At the r2SCAN level, GaMo3RhV3 (space group R3) shows a N(E) within ~0.2 eV of EF of 1.187 states/eV per atom.
At the rev-vdW-DF2+SOC level, C38-type AlGeMn (uniaxially strained by -1% along [100]) shows a N(E) within ~0.2 eV of EF of 0.553 states/eV per atom, a maximum local spin moment of 1.750 μB and a maximum absolute local orbital moment of 0.021 μB. Experiment gives unstrained AlGeMn (P4/nmm) an ordered moment of 1.4 μB (powder, for Mn, neutron diffraction).